Calculated properties

According to OFR2, Zn_{Ge}^× in hexagonal Ca3ZnAl3Ge2 (calcium zinc aluminum germanide) (P-62m) (27-atom simulation cell) has a near-Fermi-level density of states (DOS, window half-width ≈ 0.4 eV) of 0.322 states/eV per atom.

According to r²SCAN, v_{Hf}^× (site 1 of 3) in orthorhombic Hf-In compound Hf5In3 (Cmmm) (32-atom simulation cell) has a near-Fermi-level density of states (DOS, window half-width ≈ 0.4 eV) of 0.744 states/eV per atom.

According to r²SCAN, Zr_{Hf} in cubic Hf3Si (hafnium silicide) (Pm-3n) (1 out of 24) has a near-Fermi-level density of states (DOS, window half-width ≈ 0.4 eV) of 1.022 states/eV per atom.

According to r²SCAN, Sn_{Ge} (4-fold site) in orthorhombic La2Au4GaGe3 (lanthanum gold gallium germanide) (C222) (1 out of 9) has a near-Fermi-level density of states (DOS, window half-width ≈ 0.4 eV) of 0.341 states/eV per atom.

According to r²SCAN, v_{P}^× in monoclinic BaPtP2 (barium platinum phosphide) (P2/m) (32-atom simulation cell) has a near-Fermi-level density of states (DOS, window half-width ≈ 0.4 eV) of 0.160 states/eV per atom.

According to r²SCAN+rVV10, hexagonal Ti-W-Co compound TiWCo4 (P-6m2) has a near-Fermi-level density of states (DOS, window half-width ≈ 0.4 eV) of 1.121 states/eV per atom, a DOS spin polarization near EF of -27.92 % and a largest local magnetic moment (spin contribution) of 1.768 μB.

According to r²SCAN+D3(BJ)-ATM, I_{Te} (5-fold site) in orthorhombic La4Te7 (lanthanum telluride) (Cmm2) (1 out of 21) has a near-Fermi-level density of states (DOS, window half-width ≈ 0.4 eV) of 0.169 states/eV per atom.

At the r²SCAN+rVV10 level, Pt_{Rh} in tetragonal Fe-Ir-Rh compound FeIr9Rh2 (P4/mmm) (1 out of 8) shows a near-Fermi-level density of states (DOS, window half-width ≈ 0.4 eV) of 1.000 states/eV per atom, a DOS spin polarization near EF of 9.27 %, a total spin moment per cell of 14.45 μB and a largest local magnetic moment (spin contribution) of 3.272 μB.

According to WC, CrB-type ScSi has a near-Fermi-level density of states (DOS, window half-width ≈ 0.4 eV) of 0.536 states/eV per atom.

According to r²SCAN, a neutral O vacancy in Ag2PO4 (I4/mmm) (28-atom cell) has a near-Fermi-level density of states (DOS, window half-width ≈ 0.4 eV) of 0.326 states/eV per atom.

According to LDA, monoclinic Ba2Ru3O10 (barium ruthenium oxide) (C2/m) has a near-Fermi-level density of states (DOS, window half-width ≈ 0.4 eV) of 0.605 states/eV per atom.

At the LDA level, a neutral Ca-on-Au antisite in Ca2Pd3Au (R-3m) (24-atom cell) shows a near-Fermi-level density of states (DOS, window half-width ≈ 0.4 eV) of 0.424 states/eV per atom.

According to rev-vdW-DF2, rhombohedral HfZr3WC5 (hafnium zirconium tungsten carbide) (R3m) has a near-Fermi-level density of states (DOS, window half-width ≈ 0.4 eV) of 0.241 states/eV per atom.

As measured, Fe3Ge (Pm-3m) has an ordered moment of 2.2 μB (for Fe, by magnetisation measurements). According to WC, Fe3Ge (Fm-3m) has a near-Fermi-level density of states (DOS, window half-width ≈ 0.4 eV) of 0.837 states/eV per atom, a DOS spin polarization near EF of -5.28 % and a largest local magnetic moment (spin contribution) of 2.561 μB.

According to r²SCAN, v_{Cu}^× in cubic Ni-Cu-Al compound Ni3CuAl4 (Im-3m) (32-atom simulation cell) has a near-Fermi-level density of states (DOS, window half-width ≈ 0.4 eV) of 0.367 states/eV per atom.

According to PBEsol, v_{Sn}^× (4-fold site) in cubic Rh-Sn compound Rh3Sn7 (Im-3m) (40-atom simulation cell) has a near-Fermi-level density of states (DOS, window half-width ≈ 0.4 eV) of 0.372 states/eV per atom.